DFT results

## MgCu2-type ScNi$_2$
vdW-DF2 results
formation energy from the elements: -0.6 eV/atom
experiment: formation enthalpy -129 kJ/mol (powder, direct synthesis calorimetry)

## CrB in Cmcm, on the r2SCAN structure
RPA results
formation energy from the elements: -0.5 eV/atom
experiment: formation enthalpy -78.9 kJ/mol, or -0.409 eV/atom (orthorhombic, 298 K)

## Re4 Si7 in Cm
BLYP results
formation energy from the elements: -0.1 eV/atom

## Al1 C3 Ta4 in P6$_3$/mmc
DFT-LDA results
formation energy from the elements: -0.6 eV/atom

## alpha-TiPd
vdW-DF3-opt2 results
formation energy from the elements: -0.6 eV/atom

## A15 Nb$_3$Ir
r²SCAN+rVV10 results
formation energy from the elements: -0.5 eV/atom

## Ba2 O8 V2 Zn1 in P2$_1$/c
vdW-DF3-opt2 results
formation energy from the elements: -2.8 eV/atom

## LiGaS2 in Pna21
rev-vdW-DF2 results
formation energy from the elements: -1.1 eV/atom